WC predicts that Al2NP (R-3m) has a density of states within about 0.4 eV of the Fermi level of 0.197 states/eV per atom.
PBE gives the (010) surface of orthorhombic CoNiF4 (Cmmm) (6.7 Å thick layer) a mean distance to the nearest neighbour of 1.998 Å, a distance between the film's outermost nuclei of 6.133 Å and a shortest distance between two atoms of 1.974 Å.
HSE06 predicts that the (110) surface of zinc-blende mercury selenide (15.5 Å thick layer) has an ionization energy of 5.79 eV. Experiment gives HgSe (F-43m) an ionisation energy of 5.8 eV (photoelectric threshold).
PBE predicts that a freestanding sheet of Pt2S2TeSe (remark: doubtful) has an electron affinity of 5.06 eV.
PBE gives a neutral O interstitial in Fe (I4/mmm) (32-atom cell) a density of states within about 0.4 eV of the Fermi level of 1.276 states/eV per atom, a spin polarisation near the Fermi level of 3.31 %, a net spin moment of the cell of 3.998 μB and a largest spin moment on one atom of 1.754 μB.
PBE gives a V_{Si}⁰ center in tetragonal SnSiO4 (P-42_1m) (24 atoms per supercell) a largest spin moment on one atom of 0.515 μB.
PBEsol gives the (11-20) surface of rhombohedral dicalcium nitride (R-3m) (5.3 Å thick layer) a work function of 2.43 eV. Experimentally, Ca2N (R-3m) has a work function of 3.5 eV (photoemission).
r2SCAN predicts that a Bi_{Sn} center in rhombohedral Si2GeSn (R3m) (site fraction 1/7) (remark: doubtful: it includes the strain energy of another functional's geometry) has a substitution energy of 1.22 eV.
r2SCAN gives the (010) surface of orthorhombic InGaAlP3 (Imm2) (6.0 Å thick layer) a calculated smallest direct gap of 1.056 eV.
PBE gives rhombohedral Ga4As3Sb (R3m) a lattice constant a of 4.163 Å and a lattice constant c of 40.75 Å.
PET-MAD-S 1.6 (machine-learned potential) predicts that CaHfTe3 (Pnma) has a formation energy of -1.27 eV per atom.
PBE predicts that trigonal HgZnS2 (P3m1) has an electron effective mass of 0.08 electron masses.
r2SCAN predicts that the (010) surface of monoclinic In3Al2GaP3As3 (Cm) (6.1 Å thick layer) (remark: doubtful: it includes the strain energy of another functional's geometry) has a surface energy of 0.83 J/m².
PBE+D3(BJ) predicts that monoclinic SnPtSe4 (P2/m) has a volume of 22.4 Å³ per atom.
PBEsol predicts that a V_{Se}⁰ center (next to 3 Hf, 3 Se and 1 Zr) in rhombohedral HfZrSe4 (R-3m) (24 atoms per supercell) has a density of states within about 0.4 eV of the Fermi level of 0.343 states/eV per atom.
RPBE predicts that rock-salt CsF (Fm-3m) has a calculated band gap of 5.89 eV. Measurements on it find a band gap of 10.0 eV.
PBE0@PBE predicts that a neutral Zr-on-Si antisite (site 2 of 2) in SnZrGe2Si2N8 (Pm) (28-atom cell) has a calculated widest gap near the Fermi level of 3.662 eV and a calculated gap between filled and empty levels of 3.662 eV.
PBEsol predicts that orthorhombic CoNi4Al3Si2 (Amm2) has a density of 6.362 g/cm³, a mean distance to the nearest neighbour of 2.402 Å, a lattice constant a of 2.831 Å, a lattice constant b of 3.984 Å, a lattice constant c of 19.94 Å and a mean distance from Al to its 8 nearest neighbours of 2.467 Å.
PBE+D3(BJ) gives molybdenum-site vanadium in orthorhombic TaW2MoS8 (Pmm2) (site fraction 1/4) a lattice constant a of 3.195 Å, a lattice constant b of 11.95 Å, a lattice constant c of 5.537 Å, a mean distance from the doped site to its 6 nearest neighbours of 2.359 Å and a change in volume per atom of -0.318 %.
LDA gives the (0001) surface of rhombohedral gallium phosphide (R-3m) (6.3 Å thick layer) an electron affinity of 3.35 eV. Measurements on GaP (F-43m) find an electron affinity of 4 eV (300 K).
PBEsol predicts that Ca3MgO4 (Pm-3m) has a volume of 12.7 Å³ per atom.
r2SCAN+rVV10 predicts that a (111) surface slab of ScPt3 (roughly 9 angstroms thick) has a density of states within about 0.2 eV of the Fermi level of 0.910 states/eV per atom.
MACE-MPA-0 (machine-learned potential) predicts that rhombohedral In2GaAlSb4 (R3m) has a volume of 32.9 Å³ per atom.
HSE06@PBE predicts that a freestanding sheet of monoclinic PbCdBr4 (P2/m) (layer count 2) has a calculated band gap of 3.65 eV.